First-principles data

CoMnSi2 (No. 4) by r2SCAN meta-GGA → E_form -0.4 eV/atom
V2O5 (P21) by r2SCAN meta-GGA → E_form -2.4 eV/atom; vs measured: V2O5 (orthorhombic, Pmmn): formation enthalpy -2.296 eV/atom (298 K)
L12 Co3Ta by DFT (PBEsol) → E_form -0.3 eV/atom
Cs2NaLuF6 (Fm-3m) by r2SCAN+rVV10 → E_form -3.6 eV/atom
CoNi3NaO5 (No. 10) by r2SCAN meta-GGA → E_form -1.3 eV/atom
TiO2H (No. 160) by r2SCAN meta-GGA → E_form -2.3 eV/atom
TiCdTl2Te4 (No. 121) by r2SCAN+rVV10 → E_form -0.5 eV/atom
Th2CaI6 (No. 164) by r2SCAN+rVV10 → E_form -1.4 eV/atom
MnCuNaSe2 (No. 129) by r2SCAN meta-GGA → E_form -0.8 eV/atom
Al2InLu2 (No. 127) by r2SCAN meta-GGA → E_form -0.5 eV/atom
Y2Ni11Be6 (R-3m) by r2SCAN meta-GGA → E_form -0.3 eV/atom
SnCrO4 (No. 109) by r2SCAN+U → E_form -1.9 eV/atom
silver antimony sulfide (No. 9) by r2SCAN meta-GGA → E_form -0.2 eV/atom; vs measured: AgSbS2 (phase not stated): formation enthalpy -103 kJ/mol (298 K, EMF)
Sn2Zn2AsP3 (No. 160) by r2SCAN meta-GGA → E_form -0.2 eV/atom
Pb2Na2CsCl7 (No. 139) by r2SCAN meta-GGA → E_form -1.8 eV/atom
Ti2NSe (No. 194) by DFT (PBE) → E_form -1.4 eV/atom
Nb2Br5Cl3 (No. 9) by r2SCAN+D4 → E_form -1.2 eV/atom
TlPd5Sb (No. 123) by r2SCAN meta-GGA → E_form -0.4 eV/atom
lanthanum titanium trioxide (No. 167) by r2SCAN meta-GGA → E_form -3.5 eV/atom
CuAgK2O4 (No. 65) by r2SCAN+rVV10 → E_form -1.0 eV/atom
hexagonal lanthanum bromide (No. 176) by r2SCAN meta-GGA → E_form -2.3 eV/atom; vs measured: formation enthalpy -904.3 kJ/mol, or -2.343 eV/atom (298.15 K, quoted from Cordfunke and Konings' critical assessment)
YbNaTeBr (No. 123) by r2SCAN+rVV10 → E_form -1.7 eV/atom
spinel CdY2Se4 by r2SCAN meta-GGA → E_form -1.8 eV/atom
Bi5K3O12 (No. 6) by r2SCAN meta-GGA → E_form -1.3 eV/atom